VWRh6 (P-6m2) by DFT-r2SCAN => bulk modulus 297 GPa
ZrSnF6 (Cmme) by r2SCAN+rVV10 => volume 13.8 Å³ per atom; vs expt.: ZrSnF6 (P2/c): volume = 13.83 Å³/atom (295 K, diffraction)
Ba5Y8Ni4O21 (I4/m) by r2SCAN+U => hole mass (in the ab plane) 8.0 m_e, hole mass (along c) 1.1 m_e
C15H11AgCl3N5O3 (P-1) by r2SCAN+rVV10 => formation energy -0.02 eV per atom